In experiments on Nb4CoP (P4/mcc), the volume is 15.58 Å³/atom (diffraction).
Task: estimate the GGA-PBE result for Nb4CoP in P4/mcc.
Answer: mean atomic volume 15.7 Å3/atom